* PdPtSn8 intermetallic in C222, +1.5% [100] uniaxial strain: DFT (PBE) volume 25.6 Å³ per atom
* Li2TaAsO6 in R-3: DFT (PBE) energy of formation -2.06 eV per atom
* vanadium platinum silicide V6PtSi in Pm-3: DFT (PBE) (remark: doubtful) longitudinal speed of sound in a polycrystal 6.386 km/s, transverse speed of sound in a polycrystal 3.348 km/s, elastic Debye temperature 468.5 K
* In2SeTe in P4/mmm: PET-MAD-S 1.6 (machine-learned potential) volume 26.0 Å³ per atom
* NiAs-type CrTe in P63/mmc, +2% (0001) biaxial strain: DFT (PBE) (remark: not the ground state) density of states within about 0.2 eV of the Fermi level 1.220 states/eV per atom, mean Fermi velocity 3.024 10⁵ m/s, largest spin moment on one atom 3.392 μB, energy relative to the unstrained cell 2.805 meV/atom, mean in-plane stress, positive in tension 1.152 GPa [lab value: unstrained CrTe (NiAs type, P63/mmc): ordered moment 2.45 μB (for Cr)]
* Ge2Sc2Te5 in P-3m1, P-3m1 atomic arrangement with 0% mixed pairs: rev-vdW-DF2 density 5.847 g/cm³, mean distance to the nearest neighbour 2.869 Å, lattice constant a 4.096 Å, lattice constant c 34.13 Å
* 1T-HfS2 in P-3m1: PBE+D3(BJ) static permittivity 30.1 [lab value: static permittivity 20.5 (CdI2 type, in the basal plane, 298 K, infrared reflectance)]
* lonsdaleite Si: HSE06 hybrid DFT theoretical band gap 1.00 eV [lab value: optical gap 1.2 eV (4H, single crystal)]
* CNTaW in P4/mmm: PET-OMat-S (machine-learned potential) volume 10.7 Å³ per atom
* rutile GeO2 in P42/mnm, -2% (001) biaxial strain: CHGNet 0.3.0 (machine-learned potential) volume 9.5 Å³ per atom [lab value: unstrained GeO2 (P42/mnm): volume 9.26 Å³/atom (diffraction)]
* CsAuO2 in P63/mmc: r²SCAN+D4 density of states within about 0.2 eV of the Fermi level 0.407 states/eV per atom
* Ag2In3 intermetallic in P-3m1: PBE+D3(BJ) density of states within about 0.2 eV of the Fermi level 0.389 states/eV per atom
* La2TiVO6 in P4/mmm: r2SCAN meta-GGA density of states within about 0.2 eV of the Fermi level 0.445 states/eV per atom, spin polarisation near the Fermi level 28.83 %, largest spin moment on one atom 1.896 μB
* AlB2-type Ni2Th: DFT (PBEsol) density of states within about 0.2 eV of the Fermi level 1.095 states/eV per atom, mean Fermi velocity 2.944 10⁵ m/s
* AlAs3Ga3Sb in Cm: DFT-LDA (remark: doubtful: the gap is so narrow that the bands may be inverted) mean electron mass 0.03 electron masses
* BaZrAu4Al4 intermetallic in P4mm: revPBE density of states within about 0.2 eV of the Fermi level 0.508 states/eV per atom